When Ge$_{2}$Bi$_{5}$ (P$\bar{3}$m1, trigonal) is calculated with r2SCAN+rVV10, the ρ$_{calc}$ is 8.40 g/cm^3, the decomposition energy (negative if stable) is 105 meV atom⁻¹, the crystal binding energy relative to isolated atoms is 2.87 eV atom⁻¹ and the DOS(E$_{F}$) is 0.11 per eV per atom. When SrRu2SiBi2 (P21/m) is calculated with DFT-r2SCAN, the average volume per atom is 23.7 Å³ per atom. When V5Te4 (C2/m) is calculated with r2SCAN+rVV10 (remark: the magnetic order is undecided), the maximum local magnetic moment is 2.22 μB, the net magnetization is 0.00 T and the magnitude of the spin polarization at the Fermi level is 0.00 %. We ran r2SCAN+rVV10 on FeSnAs (P$\bar{3}$m1, trigonal) and found that its formation energy is -0.05 eV atom⁻¹. When CoSbO$_{2}$(PO$_{4}$) (P2$_{1}$/c, monoclinic) is calculated with r2SCAN+U+rVV10 (remark: the magnetic order is undecided), the maximum local magnetic moment is 2.61 μB, the net magnetization is 0.00 T and the min(E$_{non}$-FM) − E$_{FM}$ is -1 meV per magnetic atom. When GeTeSe (P2$_{1}$/m, monoclinic) is calculated with DFT-HSE06, the calculated VBM–CBM gap is 0.00 eV. We ran DFT-r2SCAN on Cr2Nb8O7 (I4/mmm) and found that its formation energy is -1.81 eV atom⁻¹. When Fe5AgSe2 (P4mm) is calculated with r2SCAN+rVV10, the maximum local magnetic moment is 3.09 μB, the net magnetization is 0.84 T, the magnitude of the spin polarization at the Fermi level is 45 % and the min(E$_{non}$-FM) − E$_{FM}$ is -32 meV per magnetic atom. We ran DFT-r2SCAN on CaZrSe$_{3}$ (P2/m, monoclinic) and found that its formation energy is -1.86 eV atom⁻¹. We ran r2SCAN+U on BaU$_{2}$O$_{6}$ (Pnma, orthorhombic) and found that its average volume per atom is 17.0 Å³ per atom. We ran r2SCAN+U on InTiO3 (C2/m) and found that its formation energy is -2.62 eV atom⁻¹. In experiments on MoS2 (R3m), the volume is 17.68 Å³/atom (diffraction). When 1T-MoS2 (P-3m1) is calculated with r2SCAN+rVV10, the average volume per atom is 17.9 Å³ per atom. We ran DFT-HSE06 on Li$_{10}$Rh$_{2}$H$_{7}$ (P$\bar{3}$m1, trigonal) and found that its calculated VBM–CBM gap is 0.00 eV. In experiments on AuAl (β), the formation enthalpy is -77.4 kJ/mol. We ran the learned potential PET-MAD, at its own relaxed structure and not DFT's on AuAl (P4/nmm, tetragonal) and found that its volume V after geometry optimisation with a machine-learned force field is 17.29 Å³ per atom, its MLIP formation energy (MLIP-relaxed structures) is -0.303 eV atom⁻¹ and its energy relative to competing phases from a machine-learning potential at its own optimized geometries is 98 meV atom⁻¹. We ran r2SCAN+U on Li$_{2}$MnGeO$_{4}$ (Pmn2$_{1}$, orthorhombic) and found that its calculated minimum direct energy gap is 3.02 eV. When Cu2CTe3 (P21/m) is calculated with r2SCAN+rVV10, the ρ$_{calc}$ is 6.37 g/cm^3, the decomposition energy (negative if stable) is 55 meV atom⁻¹, the crystal binding energy relative to isolated atoms is 3.91 eV atom⁻¹ and the DOS(E$_{F}$) is 0.27 per eV per atom. We ran r2SCAN+U on V$_{3}$O$_{4}$F (Cc, monoclinic) and found that its maximum local magnetic moment is 1.48 μB, its net magnetization is 0.00 T and its min(E$_{non}$-FM) − E$_{FM}$ is -18.3 meV per magnetic atom. We ran DFT-r2SCAN on Sr2ZrSe4 (Pbcn) and found that its ρ$_{calc}$ is 4.86 g/cm^3, its decomposition energy (negative if stable) is 54 meV atom⁻¹ and its crystal binding energy relative to isolated atoms is 4.75 eV atom⁻¹. When the (011) surface of Gd2CrNiSi4 (Pmmn) is calculated with DFT-r2SCAN, the E$_{vac}$ − E$_{F}$ is 3.40 eV. When PtHg (C2/m, monoclinic) is calculated with DFT-r2SCAN, the magnetic moment per atom is 0.00 Bohr magnetons per atom. We ran DFT-r2SCAN on Ag$_{2}$HfTiO$_{5}$ (Cmcm, orthorhombic) and found that its ρ$_{calc}$ is 6.33 g/cm^3, its decomposition energy (negative if stable) is 125 meV atom⁻¹ and its crystal binding energy relative to isolated atoms is 5.74 eV atom⁻¹. We ran r2SCAN+U on InTiF4 (Cmc21) and found that its magnetic moment per atom is 0.00 Bohr magnetons per atom. When Be$_{7}$C$_{2}$N$_{2}$ (P$\bar{4}$m2, tetragonal) is calculated with DFT-HSE06, the calculated VBM–CBM gap is 2.77 eV. We ran DFT-r2SCAN on MgZn$_{3}$S$_{4}$ (C2, monoclinic) and found that its bulk modulus K is 80 GPa.